Computed values

Q: What does r2SCAN give for trigonal ordered Hg0.5Mg0.5Se [No. 156]?
A: The lattice constant a is 4.294 Å, the lattice constant c is 27.99 Å, the density is 5.688 g/cm³, the mean distance to the nearest neighbour is 2.615 Å and the shortest distance from Hg to another atom is 2.659 Å.

Task: estimate the PBEsol result for monoclinic Ag2CuO3 [No. 15].
Answer: lattice constant a 11.51 Å, lattice constant b 4.556 Å, lattice constant c 6.740 Å, density 6.966 g/cm³, mean distance to the nearest neighbour 1.974 Å and β of the conventional cell 118.0 °

Q: What does PBE give for TiVO4 [Pmmm] (-1.5% biaxial strain in the (001) plane)?
A: The lattice constant a is 2.866 Å, the lattice constant b is 6.436 Å, the lattice constant c is 6.579 Å, the density is 4.455 g/cm³, the mean distance to the nearest neighbour is 1.925 Å and the shortest distance from Ti to its first shell of neighbours is 1.912 Å.

In experiments on unstrained Hf0.5Ti0.5O2 (Pbcn), the density is 7.21 g/cm³.
Task: estimate the PBEsol result for monoclinic ordered Hf0.5Ti0.5O2 [No. 5] (-2% biaxial strain in the (001) plane).
Answer: lattice constant a 5.378 Å, lattice constant b 5.384 Å, lattice constant c 5.800 Å, density 6.484 g/cm³, mean distance to the nearest neighbour 1.965 Å and shortest distance from Ti to its first shell of neighbours 1.946 Å

Q: What does PBE+D3(BJ) give for orthorhombic NbS8TaW2 [No. 25] (+4.5% biaxial strain in the (010) plane)?
A: The lattice constant a is 3.377 Å, the lattice constant b is 11.80 Å, the lattice constant c is 5.860 Å, the density is 6.383 g/cm³, the mean distance to the nearest neighbour is 2.448 Å and the shortest distance from Nb to its first shell of neighbours is 2.479 Å.

Task: estimate the PBEsol result for orthorhombic AlCuMn2 [No. 47].
Answer: lattice constant a 2.679 Å, lattice constant b 3.547 Å, lattice constant c 5.215 Å, density 6.715 g/cm³, mean distance to the nearest neighbour 2.565 Å and shortest distance from Cu to its first shell of neighbours 2.563 Å

As measured, CsGdMo2O8 (Pccm) has a = 5.07, c = 8.05 Å (on the paper's own axes).
Q: What does PBE+U give for orthorhombic CsGdMo2O8 [No. 49]?
A: The lattice constant a is 5.115 Å, the lattice constant b is 9.736 Å and the lattice constant c is 8.291 Å.

Task: estimate the LDA result for rhombohedral C2N3Ti3V2 [No. 160].
Answer: lattice constant a 2.938 Å, lattice constant c 35.88 Å, density 5.787 g/cm³, mean distance to the nearest neighbour 2.062 Å, shortest distance from N to its first shell of neighbours 2.055 Å and longest distance from N to its first shell of neighbours 2.116 Å

Experiment gives unstrained Cs2F4Hg (I4/mmm) a = 4.625 Å (single crystal, single-crystal diffraction).
Task: estimate the LDA result for tetragonal Cs2F4Hg [No. 139] (+3% biaxial strain in the (001) plane).
Answer: lattice constant a 4.673 Å, lattice constant c 13.70 Å, density 6.022 g/cm³, mean distance to the nearest neighbour 2.387 Å, shortest distance from Cs to its first shell of neighbours 2.782 Å and longest distance from Cs to its first shell of neighbours 3.314 Å

Q: What does PBEsol give for rhombohedral CdPbTe2 [No. 166]?
A: The lattice constant a is 4.406 Å, the lattice constant c is 21.48 Å, the density is 7.930 g/cm³, the mean distance to the nearest neighbour is 3.067 Å, the shortest distance from Cd to its first shell of neighbours is 3.021 Å and the longest distance from Cd to its first shell of neighbours is 3.021 Å.

Task: estimate the r²SCAN+D3(BJ) result for monoclinic ordered WS0.5Se1.5 [No. 12] (+3% biaxial strain in the (100) plane).
Answer: lattice constant a 26.18 Å, lattice constant b 3.364 Å, lattice constant c 5.822 Å, density 8.444 g/cm³, mean distance to the nearest neighbour 2.487 Å and shortest distance from Se to its first shell of neighbours 2.545 Å

Q: What does PBE give for tetragonal ordered Hf0.5Zr0.5O2 [No. 115] (+3% uniaxial strain along [110])?
A: The lattice constant a is 3.647 Å, the lattice constant c is 5.239 Å, the density is 7.959 g/cm³, the mean distance to the nearest neighbour is 2.081 Å, the shortest distance from Zr to its first shell of neighbours is 2.086 Å and the longest distance from Zr to its first shell of neighbours is 2.086 Å.

Q: What does PBE give for monoclinic ordered Mg0.5Zn0.5O [No. 8]?
A: The lattice constant a is 21.66 Å, the lattice constant b is 3.301 Å, the lattice constant c is 5.694 Å, the density is 4.114 g/cm³, the mean distance to the nearest neighbour is 1.992 Å and the β of the conventional cell is 105.1 °.

Q: What does PBE+D3(BJ) give for trigonal Se4SnTi [No. 156] (+1.5% uniaxial strain along [0001])?
A: The lattice constant a is 3.671 Å, the lattice constant c is 12.23 Å, the density is 5.611 g/cm³, the mean distance to the nearest neighbour is 2.637 Å, the shortest distance from Ti to its first shell of neighbours is 2.584 Å and the longest distance from Ti to its first shell of neighbours is 2.592 Å.

Task: estimate the r2SCAN result for tetragonal ordered W0.5Mo0.5O3 [No. 123] (at 6 GPa).
Answer: lattice constant a 3.764 Å, lattice constant c 7.527 Å, density 5.852 g/cm³, mean distance to the nearest neighbour 1.881 Å, shortest distance from W to its first shell of neighbours 1.882 Å and longest distance from W to its first shell of neighbours 1.884 Å

Task: estimate the r2SCAN result for monoclinic CNTh [No. 12].
Answer: lattice constant a 7.004 Å, lattice constant b 3.966 Å, lattice constant c 7.353 Å, density 8.420 g/cm³, mean distance to the nearest neighbour 1.992 Å and β of the conventional cell 94.63 °